Task: estimate the PBEsol+SOC result for Si2Te3 (R-3m) (on the lattice of Ge2Te3).
Answer: density of states within about 0.2 eV of the Fermi level 0.470 states/eV per atom

Task: estimate the optB86b-vdW result for HfNi2Si2 (I4/mmm).
Answer: density of states within about 0.2 eV of the Fermi level 0.522 states/eV per atom

Q: What does TASK give for Cr3Rh (Pm-3m)?
A: The density of states within about 0.2 eV of the Fermi level is 1.261 states/eV per atom and the mean Fermi velocity is 4.121 10⁵ m/s.

When NiSi (Pnma) is measured, the plasma energy is 3.8 eV (Drude fit to optical constants).
Task: estimate the PBEsol result for NiSi (I4_1/amd).
Answer: density of states within about 0.2 eV of the Fermi level 0.564 states/eV per atom, mean Fermi velocity 4.293 10⁵ m/s, Drude plasma energy (mean over directions) 5.802 eV, Drude plasma energy (in the basal plane) 6.231 eV, Drude plasma energy (along c) 4.831 eV and resistivity times mean free path, ρλ (mean over directions) 8.082 10⁻¹⁶ Ω m²